Calculated properties

Q: What does r2SCAN give for LuNiAl₂ (Cmcm)?
A: The current spin polarisation (positive for majority spin) is 0.00 %, the lowest plasma frequency ωp along any direction is 3.33 eV, the ħω_p (largest principal component) is 5.09 eV, the ρλ figure of merit is 16.7 10⁻¹⁶ Ω m², the minimum ρλ over the transport axes is 11.6 10⁻¹⁶ Ω m² and the worst-axis ρλ product is 25.1 10⁻¹⁶ Ω m².

Task: estimate the r2SCAN result for La₂Ti₂O₇ (C2/m).
Answer: bulk modulus B0 93 GPa

Q: What does r2SCAN+U give for Mg₃FeGe₂O₈ (Pmc2₁)?
A: The atomic volume is 11 Å³/atom.

Q: What does r2SCAN give for Zr₅Sb₃S (P6₃/mcm)?
A: The mass density is 7.51 g/cm³, the energy above the convex hull of competing phases is -6 meV per atom, the E_coh per atom is 5.40 eV/atom and the electronic DOS g(EF) is 0.51 per eV per atom.

Q: What does DD-RSH-CAM with spin-orbit coupling give for La₂SeF₄ (R3̄m)?
A: The calculated band gap is 5.1 eV.

Q: What does r2SCAN+U give for In₂V₂O₇ (Fd3̄m)?
A: The ΔEf is -2.2 eV/atom.

Q: What does HSE06 give for Cu2ZnSnS4 (Pmn21)?
A: The static k value is 9.

Task: estimate the r2SCAN+rVV10 result for MgCd₂S₃ (Imm2).
Answer: magnetic moment 0.0 μB/atom

Q: What does r2SCAN+rVV10 give for YGeTe₃ (R3̄)?
A: The magnetic moment is 0.0 μB/atom.

Q: What does r2SCAN give for the (111) surface plane of Fe₃Rh (P4/mmm)?
A: The work function φ is 4.7 eV.

Task: estimate the HSE06 result for Er₂Ti₂O₅S₂ (I4/mmm) (remark: 4f levels left out).
Answer: calculated Eg (direct) 1.82 eV
In the lab, it shows a band gap of 1.94 eV.

Q: What does r2SCAN+rVV10 give for ordered Hf₀.₅Ti₀.₅N (P4/mmm)?
A: The bulk modulus B0 is 288 GPa.

Task: estimate the G0W0 from r2SCAN (with r2SCAN's spin-orbit coupling added) result for Ti₃GeO₈ (C222).
Answer: calculated direct bandgap Eg,dir (G0W0 with SOC) 4.21 eV and calculated ΔEg (direct minus fundamental, SOC-corrected G0W0) 0.03 eV

Task: estimate the r2SCAN+U result for the (100) surface plane of MnGeF₆ (Fm3̄m).
Answer: E_vac − E_VBM 8.0 eV

Task: estimate the r2SCAN result for V₇(PO₄)₆ (P1̄).
Answer: shear modulus G 59 GPa and E-modulus 151 GPa

Task: estimate the r2SCAN result for Cu₂Al₃ (P3̄m1).
Answer: ΔEf -0.2 eV/atom

Task: estimate the r2SCAN result for ZnSnN₂ (P3m1).
Answer: static k value 29

Q: What does at 0 K, r2SCAN+rVV10 give for wurtzite-derived Zn₃MoN₄?
A: The maximum clamped Pockels coefficient r^S is 1.92 pm/V, the highest clamped EO figure of merit n³r is 37.3 pm/V and the clamped (n³r/ε)_max with ε along the field is 2.76 pm/V.

Q: What does r2SCAN give for the (01-12) surface of Li2AgGa2 (R-3m)?
A: The surface energy is 0.7 J/m2.

Q: What does Meep, on r2SCAN give for MnRuAs (P6̄2m)?
A: The dense-line contrast of the mask is 96.7 % and the mask's best-focus shift between two pitches is 5.7 nm.

Task: estimate the r2SCAN result for orthorhombic W₂C.
Answer: ΔEf 0.0 eV/atom
In experiments on W2C (hexagonal), the formation enthalpy is -26.4 kJ/mol (298 K).

Task: estimate the r2SCAN result for ZrO₂ (P2₁/m).
Answer: atomic volume 12 Å³/atom
Experiment gives ZrO2 (P21/c) a volume of 11.73 Å³/atom (298 K, diffraction).

Task: estimate the r2SCAN result for Sc3RuSi3 (Pnma).
Answer: superconducting gap variation across the Fermi surface (r2SCAN, SOC-corrected where applicable) 47 %, clean-limit London penetration depth (r2SCAN, with any spin-orbit correction) 125 nm, ξ0 (clean limit, r2SCAN + any SOC correction) 182 nm, λ × mean-squared phonon energy from r2SCAN (SOC correction included, if any) 323 meV² and ωln 21.1 meV

Task: estimate the r2SCAN result for the (100) surface plane of CdGeAsP (I2₁2₁2₁).
Answer: surface energy 0.8 J/m2

Task: estimate the r2SCAN result for Rb₃Nb(O₂)₄ (I4̄2m).
Answer: optical dielectric constant calculated with r2SCAN 2.67

Q: What does r2SCAN+rVV10 give for the (100) surface plane of Ta₂Pd₃Se₈ (Pbam)?
A: The surface energy is 0.4 J/m2.

Task: estimate the r2SCANh result for Ca₂CuBe₂P₃ (P6₃/mmc).
Answer: ΔEf -0.9 eV/atom

Task: estimate the r2SCAN, for the best-conducting or the mean polarisation result for trigonal PtBi₂ (P31m) (remark: above a zero of ε1 at 0.68 eV that is too damped to count).
Answer: lowest plasmon energy for the most conductive or the average polarisation 12.09 eV

Q: What does r2SCAN give for the (101) surface of CaMgAl3 (I-4m2)?
A: The surface energy is 1.0 J/m2.

Task: estimate the vdW-DF-cx result for BaMg₆Zn₂ (P2/m).
Answer: mass density 3.02 g/cm³, energy above the convex hull of competing phases 114 meV per atom and electronic DOS g(EF) 0.65 per eV per atom

Task: estimate the Boltzmann equation in r2SCAN result for MgZn₂Se₃ (Cc).
Answer: κph anisotropy ratio (max/min, 300 K, r2SCAN-BTE) 1.15, lattice thermal conductivity along the least conductive direction at 300 K (BTE, r2SCAN) 10.69 W/mK, mean relative phonon linewidth at 300 K (BTE, r2SCAN) 0.85 % and isotropic average of the lattice thermal conductivity at 300 K at the r2SCAN level 11.4 W/mK
In experiments on MgZn2Se3 (alloy, P63mc), the thermal conductivity is 2.287 W/(m K) (295 K, photopyroelectric calorimetry).

Q: What does r2SCANh give for β-Li₃AsO₄?
A: The atomic volume is 10 Å³/atom.